First-principles data

CsK2BiF6 (space group #146), at 3 GPa
functional: evGW@r2SCAN
calculated direct band gap: 8.685 eV

RbAlPH (space group P63mc), +3% biaxial strain in the (0001) plane
functional: TASK
calculated direct band gap: 3.628 eV

rhombohedral KNbO3 (space group #160), +1% biaxial strain in the (11-20) plane
functional: DFT (r2SCAN)
calculated direct band gap: 3.716 eV

BaSrZnSb2 (space group #36)
functional: B1WC
calculated direct band gap: 1.040 eV

NaGeAs (space group R3m)
functional: N12
calculated direct band gap: 0.584 eV

r-BN (space group #160), +0.75% biaxial strain in the (0001) plane
functional: DD-RSH-CAM
calculated direct band gap: 7.222 eV
experiment: BN (hexagonal (h-BN), P63/mmc): smallest direct gap = 6.45 eV (film, doped, 300 K, photocurrent excitation spectroscopy)

CsK2InCl6 (space group #146), +2% biaxial strain in the (0001) plane, other dimensions held
functional: AM05
calculated direct band gap: 3.818 eV

SnGeO4 (space group #65), -1.5% biaxial strain in the (001) plane
functional: B1WC
calculated direct band gap: 2.799 eV